Crystal	Space group	Case	measured	Method	Remark	Atomic volume [Å³/atom]
LiCa₄Al₃N₆	Im3̄m	-	-	SCAN+rVV10	-	16
ZrTeSe₄	C2/m	-	-	rVV10	-	27
BaSrTe2	R3m	-	-	WC	-	39
In4AlSb5	I-4	-	-	r²SCAN	-	34
NbCoNiAl	F4̄3m	+1% axial strain in the [111] direction	-	HSE06	doubtful	13
SrRu2GeAs	I4mm	-	-	PBEsol	-	19
Hf₂RuRh	Fm3̄m	-	-	MS-PBEl	-	17
K2NaInF6	I4/m	-	-	SevenNet-l3i5 (machine-learned potential)	-	16
Hg₃PClI₂	Pm	-	-	PET-MAD-S 1.6 (machine-learned potential)	-	32
MgHfF₆	C2/m	-	-	WC	-	16
PbZnBr₂I₂	C2/m	-	-	LDA+U	-	31
fct CoPt	-	-2.4% axial strain in the [110] direction	unstrained CoPt (P4/mmm): volume 13.34 Å³/atom (diffraction)	PBEsol	-	13
Bi₂ScAlO₆	R3	(0001) in-plane biaxial strain of +1.5%	-	r²SCAN+D3(BJ)	-	13
TiNbCu₄	Immm	-	-	HSE06	-	13
LiIrO2	P-3m1	-	-	PBEsol	-	10
Ba₄AuZn	P4/mmm	-	-	r²SCAN	-	43
ZrPdCuSn	F4̄3m	-	-	AM05	-	17
1T-HfSe₂	P3̄m1	-	-	r²SCAN+D3(BJ)	-	25
LuBrI₂	P2₁/m	(010) in-plane biaxial strain of +1.5%	-	rVV10	-	37
RuCoPbO₆	P312	at a pressure of 2 GPa	-	HSEsol	doubtful	11
2H-YCuO₂	P6₃/mmc	+1.6% axial strain in the [0001] direction	-	PET-OMat-S (machine-learned potential)	-	16
Hf₆CNO	P312	-4.5% axial strain in the [11̄00] direction	-	r²SCAN	-	15
TlAl₃P₄	P3m1	-	-	B1WC	-	22
MgP₃	R3̄m	-	-	optPBE-vdW	-	20